Calculated properties

crystal  symmetry  functional  result  expt.
vacancy-ordered double perovskite Cs2TeBr6  Fm-3m  vdW-DF2  heat of formation -1.16 eV atom⁻¹  -
Ba5(BO3)3F  Pnma, No. 62  RPBE  cell volume per atom 17.5 Å3/atom  volume = 16.12 Å³/atom (293 K, diffraction)
La2Zr2O7  Fd-3m  DFT (LDA)  heat of formation -3.84 eV atom⁻¹  formation enthalpy = -4102 kJ/mol (powder, 298 K, high-temperature oxide melt drop solution calorimetry)
B4C  Cm, No. 8  DFT-PBEsol  heat of formation -0.10 eV atom⁻¹  B4C (R-3m): formation enthalpy = -71.1 kJ/mol (298.15 K)
Ba2YCu3O7  Pmmm  r2SCAN+D3  a 3.807 Å; unit-cell parameter b 3.858 Å; c 11.561 Å  a = 3.812, b = 3.881, c = 11.63 Å (diffraction, on the paper's own axes)
Rh2Si  Pnma, No. 62  rVV10  heat of formation -0.62 eV atom⁻¹  -
YNi2B2C  I4/mmm, No. 139  r2SCAN+D3  c33 289 GPa; c44 68.8 GPa; c66 144 GPa  C33 = 261 GPa (single crystal, 300 K, resonant ultrasound spectroscopy), C44 = 64.4 GPa (single crystal, 300 K, resonant ultrasound spectroscopy), C66 = 142 GPa (300 K, ultrasound)
GdRh2  Fd-3m, No. 227  DFT-PBE  magnetic moment per atom 2.34 μ_B/atom  saturation moment per atom = 2.27 μB (cubic Laves)